DFT results

Q: What does HSE06@PBE give for SnGeO4 (010) (#65) (13.1 Å thick film)?
A: The ionization potential (IP) is 8.80 eV.

Task: estimate the WC result for a (100) film of In2AlN3 (about 10 Å thick (on the ordered crystal's own axes), with Sc for the outermost In).
Answer: ionization potential (IP) 3.11 eV

Task: estimate the PBE0@PBE result for GaAl3N4 (11-20) (#156) (6.3 Å thick film).
Answer: ionization potential (IP) 7.11 eV

Q: What does PBE+D4 give for LiAgF2 (11-20) (#194) (4.4 Å thick film)?
A: The ionization potential (IP) is 6.22 eV.

In the lab, AlAs (F-43m) shows an ionisation energy of 6 eV.
Task: estimate the HSE06 result for the (11-20) surface of wurtzite AlAs (P63mc) (10.1 Å film).
Answer: ionization potential (IP) 5.91 eV

Q: What does AM05 give for the (11-20) surface of AgInGe2O6 (R-3) (10.4 Å film)?
A: The ionization potential (IP) is 6.78 eV.

Task: estimate the HSE06 result for a sheet of Bi2SbAsS3Te3 (remark: doubtful).
Answer: ionization potential (IP) 6.35 eV

Q: What does PBE+D4 give for the (110) surface of NaC (I41/acd) (4.8 Å film)?
A: The ionization potential (IP) is 4.71 eV.

Q: What does PBE+D3(BJ) give for Cd2ZnTe3 (11-20) (#156) (9.0 Å thick film)?
A: The ionization potential (IP) is 5.23 eV.

Task: estimate the PBEsol result for Sc2GaAlN4 (11-20) (#156) (6.6 Å thick film).
Answer: ionization potential (IP) 4.56 eV

Q: What does HSE06 give for the (010) surface of YSc2N3 (Immm) (9.4 Å film)?
A: The ionization potential (IP) is 3.90 eV.

When the (110) surface of GaAs (F-43m) is measured, the ionisation energy is 5.4 eV (single crystal, (110) face, cleaved surface, photoelectric yield spectra).
Q: What does PBE give for gallium arsenide (110) (16.3 Å thick film)?
A: The ionization potential (IP) is 4.88 eV.

Q: What does PBEsol give for HInO2 (100) (#31) (9.9 Å thick film)?
A: The ionization potential (IP) is 6.54 eV.

Q: What does PBE+D3(BJ) give for a sheet of gallium selenide (-1% in-plane biaxial strain)?
A: The ionization potential (IP) is 5.91 eV.

Experiment gives the (10-10) surface of ZnO (P63mc) an ionisation energy of 7.82 eV ((10-10) face).
Task: estimate the PBEsol result for zinc oxide (10-10) (5.7 Å thick film).
Answer: ionization potential (IP) 5.91 eV

Q: What does PBEsol give for substitutional germanium in a sheet of phosphorus (1 in every 32 substituted)?
A: The ionization potential (IP) is 5.71 eV.